1. monoclinic C$_{4}$H$_{7}$BrINTe$_{2}$ (Cc): PBEsol mean atomic volume 15.9 Å³/atom
2. trigonal InBi$_{4}$Se$_{7}$ (P$\bar{3}$m1): LDA (remark: doubtful: it includes the strain energy of another functional's geometry) E$_{form}$ -0.36 eV atom⁻¹
3. tetragonal BaAg$_{2}$SnSi (I4mm): LDA mean atomic volume 22.6 Å³/atom
4. orthorhombic TiC (Cmmm): PET-OMat-S (machine-learned potential) (remark: without LO-TO splitting) highest-frequency Γ mode without LO–TO splitting 523 cm-1
5. CsCl-type TiRu, ε_[111] = +0.75%, uniaxial: SCAN mean atomic volume 14.2 Å³/atom [experiment: unstrained TiRu (Pm-3m): volume 14.42 Å³/atom (diffraction)]
6. Al2SbAs (P-6m2): AM05 (remark: doubtful: it includes the strain energy of another functional's geometry) E$_{form}$ -0.09 eV atom⁻¹
7. rhombohedral NiB$_{2}$SiO$_{6}$ (R$\bar{3}$): CHGNet 0.3.0 (machine-learned potential) lowest ω$_{opt}$(Γ) (< 0 if imaginary) 180.8 cm-1
8. MgCd2SSe2 (Imm2): HISS+SOC mean atomic volume 26.4 Å³/atom
9. hexagonal ZrCu$_{2}$Sn (P6$_{3}$/mmc), -3.6% equibiaxial strain in (0001): r2SCAN strain component in the direction normal to (0001) 3.517 %
10. orthorhombic CoNiAg$_{6}$ (Cmmm): PET-OMat-S (machine-learned potential) lowest ω$_{opt}$(Γ) (< 0 if imaginary) -53.35 cm-1
11. tetragonal Ag$_{8}$Ga (I4/mmm): PBEsol (remark: doubtful) mean density of states in a window of roughly ±0.2 eV centred on E$_{F}$ 0.300 states/eV per atom
12. trigonal In$_{2}$AlN$_{2}$P (P3m1): PBEsol mean atomic volume 16.7 Å³/atom